Simulation summary

- face-centered cubic elemental lithium: PET-MAD-S 1.6 (machine-learned potential) volume 21.0 A^3/atom; vs observed: volume 21.35 Å³/atom (diffraction)
- SeTe (space group P3₂21, no. 154): DFT (LDA) volume 26.8 A^3/atom
- Li₂SnPbI₆ (lithium tin lead iodide) (space group P4/m, no. 83): HSE06@PBE computed smallest valence-to-conduction band gap at the same k-point 1.503 eV
- ScZn₂Ge₂ (scandium zinc germanide) (space group I4/mmm, no. 139): DFT (PBEsol) E_form -0.24 eV per atom
- Nb3V3As2 (space group R32): SevenNet-l3i5 (machine-learned potential) (remark: without LO-TO splitting) highest Γ-point phonon frequency 266 cm^-1
- HfNiGe (hafnium nickel germanide) (space group F4̄3m, no. 216), +1% biaxial strain in the (001) plane: DFT (PBEsol) E_strain 2.885 meV/atom, direction-averaged in-plane stress σ_ip (positive for tension) 2.907 GPa
- WTaSi₂ (tungsten tantalum silicide) (space group P6̄m2, no. 187): DFT (PBE) average DOS within approximately ±0.2 eV of the Fermi level 0.506 states/eV per atom, avg. Fermi velocity v_F 4.606 10⁵ m/s
- Ge₂O₆TiZr (space group R3m, no. 160): hybrid DFT (HSE06) computed electronic band gap 3.54 eV
- In3PAsSb (space group Cm), +3% uniaxial strain along [100]: SevenNet-0 (machine-learned potential) volume 30.9 A^3/atom
- Li2PBiO6 (space group R3): hybrid DFT (HSE06) computed electronic band gap 2.91 eV
- B2 AlIr: LAK computed electronic band gap 0.00 eV
- InGaN₂ (indium gallium nitride) (space group P4̄m2, no. 115): HSE06@PBE computed electronic band gap 1.15 eV; vs observed: In0.5Ga0.5N (alloy, wurtzite, P63mc): band gap 1.75 eV (film, 295 K, optical absorption)